Simulation summary

r2SCAN meta-GGA predicts that MnB2O4 [I-4, no. 82] has a magnetic moment per atom of 0.00 Bohr magnetons per atom.
HSE06 hybrid DFT gives Pb3WO6 [R3] a calculated lowest direct bandgap of 3.14 eV.
r2SCAN meta-GGA gives InAl(BO3)2 [R-3] a formation energy from the elements of -2.63 eV per atom.
r2SCAN meta-GGA gives CaNiO3 [Pnma, no. 62] a magnetic moment per atom of 0.00 Bohr magnetons per atom.
HSE06 hybrid DFT predicts that indium arsenide (InAs) has a calculated band gap of 0.43 eV. Experiment gives InAs (F-43m) a band gap of 0.35 eV (zincblende, 300 K).
DFT (PBE) predicts that UCu4In [F-43m] has a magnetic moment per atom of 0.00 Bohr magnetons per atom.
r²SCAN+U predicts that BiFeO4 [P21212, no. 18] has a magnetic moment per atom of 0.00 Bohr magnetons per atom.
HSE06 hybrid DFT gives ZnIn4P4S [R3m, no. 160] a calculated band gap of 1.37 eV.
r²SCAN+U gives Cs5Co2O7 [Cmcm] an atomic volume of 23.4 A^3/atom.
r2SCAN meta-GGA gives Ag2MgFe2S5 [Cmc21, no. 36] a largest site-resolved magnetic moment of 3.41 μB, a μ_0M_s of 0.00 T and an E(lowest non-FM order) − E(FM) of -477 meV per magnetic atom.
DFT (PBE) gives Ni8As [I4/mmm, no. 139] (spin-paired calculation) a shear modulus μ of 62 GPa and a Young modulus of 168 GPa.
GW (G0W0@HSE06) gives K2Ge2O3 [I213] (start: HSE06) a calculated band gap of 3.66 eV.
r2SCAN meta-GGA predicts that Sr4Cr3O7 [Immm, no. 71] has a formation energy from the elements of -2.60 eV per atom.
r²SCAN+U gives iron(II) iodide (FeI2) [C2/m, no. 12] a magnetic moment per atom of 0.00 Bohr magnetons per atom.
HSE06 hybrid DFT predicts that tetragonal double perovskite Sr2CaWO6 has a calculated band gap of 4.57 eV. In the lab, Sr2CaWO6 (P21/c) shows an optical gap of 3.6 eV (at room temperature, from the onset of optical absorption).
r²SCAN+rVV10 gives rubidium tetrachloromanganate(II) (Rb2MnCl4) [I4/mmm, no. 139] a formation energy from the elements of -2.08 eV per atom.